B11 TiAg | EAM (force field) | volume 17.7 Å³/atom; vs measured: TiAg (P4/mmm): volume 17.17 Å³/atom (diffraction)
Sn4SeS3 (Pm, monoclinic), isolated sheet, thickness 1 layer | PBE | mean electron mass 0.19 m_e
MnP-type NiGe, (100) slab, 10.6 Å thick film | PBE | work function 4.63 eV
Ag2PdO2 (Immm), (010) surface, 11.4 Å film | HSE03 | work function 5.27 eV
Ta2NbC3 (R32, rhombohedral) | PET-MAD-S 1.6 (machine-learned potential) | highest zone-centre vibration of the computed cell 559.6 cm⁻¹ | energy of mixing from NbC and TaC in the P-6m2 structure -11.78 meV/atom
ZrSnS4 (P2/m, monoclinic) | r2SCAN+D3(BJ) | calculated band gap 0.27 eV
epsilon-InSe | PBE+D3(BJ) | energy of formation -0.48 eV/atom; vs measured: InSe (phase not stated): formation enthalpy -118 kJ/mol (powder, 298.15 K, uncertainty 13 kJ/mol, auxiliary data not documented, oxygen combustion calorimetry)
ScNiSi (Pnma, orthorhombic), (010) slab, 4.0 Å thick film | PBE | density of states within about 0.2 eV of the Fermi level 0.561 states/eV per atom